First-principles data

Calculations on trigonal In2SrH2 (space group P-3m1) with LDA yield a density of states within about 0.2 eV of the Fermi energy of 0.054 states/eV per atom, a Voigt–Reuss–Hill shear modulus of 32.26 GPa, a polycrystalline Young's modulus (Hill) of 78.11 GPa, an elastic stiffness c11 of 113.0 GPa, an elastic stiffness c12 of 41.26 GPa and an elastic stiffness c13 of 20.76 GPa.

With r²SCAN, we obtain for rhombohedral Al3ZnSc2 (space group R-3m) an a-axis length of 5.339 Å, a unit-cell edge length c of 12.81 Å, a theoretical density of 3.723 g/cc and a ⟨dNN⟩ of 2.784 Å.

Calculations on rhombohedral Cd3BeTeS3 (space group R3m) with GAM yield a volume per atom of 26 Å³/atom.

Calculations on tetragonal MgSrO2 (space group I41/amd) with SG4 yield a relative permittivity εr (electronic contribution, averaged over directions) of 3.814, a long-wavelength index of refraction (isotropic average) of 1.953 and a birefringence n∥ − n⊥ relative to the optic axis of -0.062.

Experiment gives CdPb2O2Cl2 (C2/m) a = 12.392, b = 3.804, c = 7.658 Å (on the paper's own axes). With r²SCAN+rVV10, we obtain for monoclinic CdPb2O2Cl2 (space group C2/m) a theoretical density of 6.986 g/cc, a ⟨dNN⟩ of 2.359 Å, an a-axis length of 12.29 Å, a lattice parameter b of 3.807 Å, a unit-cell edge length c of 7.677 Å and a cell angle beta (conventional cell) of 123.5 °.

With HSE06, we obtain for tetragonal Ga2AgNaTe4 (space group I-4) a volume per atom of 33 Å³/atom.

Calculations on tetragonal AlPt2Nb (space group P4/mmm) with HSE06 yield a density of states within about 0.2 eV of the Fermi energy of 0.491 states/eV per atom, a Fermi velocity averaged over the Fermi surface of 5.122 10⁵ m/s, a Voigt–Reuss–Hill shear modulus of 89.11 GPa, a polycrystalline Young's modulus (Hill) of 236.9 GPa, an elastic stiffness c11 of 333.8 GPa and an elastic stiffness c12 of 152.6 GPa.

Calculations on orthorhombic Hf3CO2 (space group Immm) (-2% biaxial strain in the (001) plane) with SCAN yield a density of states within about 0.2 eV of the Fermi energy of 0.258 states/eV per atom.

Calculations on orthorhombic GaMg2PN4 (space group Pmn21) (+0.8% biaxial strain in the (001) plane) with r²SCAN+D3(BJ) yield a computed minimum direct band gap of 3.111 eV.

Calculations on CaFe2O4-type In2SrO4 (-3% biaxial strain in the (010) plane, other dimensions held) with PBEsol yield an avg. in-plane stress (+ = tension) of -10.66 GPa.

Calculations on tetragonal GaPt2Zr2Sb (space group I-42d) with PET-OMat-S (machine-learned potential) yield a volume per atom of 21 Å³/atom.

With r²SCAN, we obtain for orthorhombic PbSeS (space group Ima2) a highest Γ-point phonon frequency of the simulation cell of 385.2 cm⁻¹.

With r²SCAN, we obtain for cubic TaKO3 (space group Pm-3m) (-0.75% biaxial strain in the (110) plane) a softest optical mode frequency at q = 0 (negative if unstable) of 51.09 cm⁻¹.

Calculations on rhombohedral ordered CdS0.2Se0.2Te0.6 (space group R3m) (-1.6% uniaxial strain along [0001]) with Stillinger-Weber (force field) yield a volume per atom of 30 Å³/atom.

With PBEsol, we obtain for Cs4BeSb2 (space group R-3m) a hole conductivity effective mass (directional harmonic mean) of 1.147 m_0, a Voigt–Reuss–Hill shear modulus of 4.89 GPa, a polycrystalline Young's modulus (Hill) of 12.89 GPa, an elastic stiffness c11 of 19.12 GPa and an elastic stiffness c12 of 9.11 GPa.

Calculations on TiCu3 (space group Pm-3m) with r²SCAN yield a formation enthalpy of 0.1 eV/atom.

Calculations on rhombohedral HfCuLiBr6 (space group R3) (+0.75% shear strain between [1-100] and [0001]) with PET-OMat-S+D3(BJ) (machine-learned potential) yield a softest optical mode frequency at q = 0 (negative if unstable) of 46.97 cm⁻¹.

Calculations on rhombohedral Hf2BiNaO6 (space group R3) with HSE06 (remark: without LO-TO splitting) yield a highest Γ-point phonon frequency of 805 cm⁻¹.

With PET-OMAD-S (machine-learned potential), we obtain for hexagonal Ru6ZrP4 (space group P-6m2) a softest optical mode frequency at q = 0 (negative if unstable) of 48.05 cm⁻¹.

With HSE06, we obtain for tetragonal CdLiCsTe2 (space group I-4m2) a volume per atom of 35 Å³/atom.

Measurements on WO3 (P21/c) find a volume of 13.24 Å³/atom (diffraction). Calculations on tetragonal WO3 (space group P-421m) with HSE06 yield a volume per atom of 14 Å³/atom.

With BEEF-vdW, we obtain for cubic Cu4TiLi (space group F-43m) a volume per atom of 14 Å³/atom.

Calculations on trigonal SnZnSeO6 (space group P312) with PBEsol yield a Voigt–Reuss–Hill shear modulus of 44.17 GPa, a polycrystalline Young's modulus (Hill) of 119.7 GPa, an elastic stiffness c11 of 285.4 GPa, an elastic stiffness c12 of 149.8 GPa and an elastic stiffness c13 of 65.95 GPa.

Calculations on monoclinic AlFeO4 (space group P21/c) with r²SCAN (remark: not the ground state) yield a θD from the mean sound velocity of 851.5 K.